Calculated properties

## Ga2AlN2P (space group P3m1)
hybrid DFT (HSE06) results
bulk modulus: 143 GPa

## MgCu2SnTe4 (space group I-42m)
DFT (PBEsol) results
bulk modulus: 49 GPa

## MnCr2Te4 (space group P-1)
DFT (r2SCAN) results
bulk modulus: 46 GPa

## Cs2MgSiS4 (space group I-42m)
PET-OMAD-S (machine-learned potential) results
bulk modulus: 25 GPa

## ScInAl2N4 (space group P-4m2)
DFT (PBEsol) results
bulk modulus: 168 GPa

## Ga3AlSbAs3 (space group Pmm2)
DFT (PBEsol) results
bulk modulus: 64 GPa

## In3AlBi4 (space group P-43m)
DFT (PBEsol) results
bulk modulus: 37 GPa

## Ir2RhZn (space group I-4m2)
DFT (PBEsol) results
bulk modulus: 288 GPa

## TiVTa2O8 (space group Imm2)
hybrid DFT (HSE06) results
bulk modulus: 196 GPa

## PbWF6 (space group R-3)
SevenNet-0 (machine-learned potential) results
bulk modulus: 10 GPa

## FeSi (space group R-3m)
PET-OMAD-S (machine-learned potential) results
bulk modulus: 240 GPa
experiment: FeSi (B20, P213): bulk modulus = 173 GPa (ultrasonic spectroscopy)

## Mg2CdZn2Se5 (space group I-4m2)
DFT (PBEsol) results
bulk modulus: 55 GPa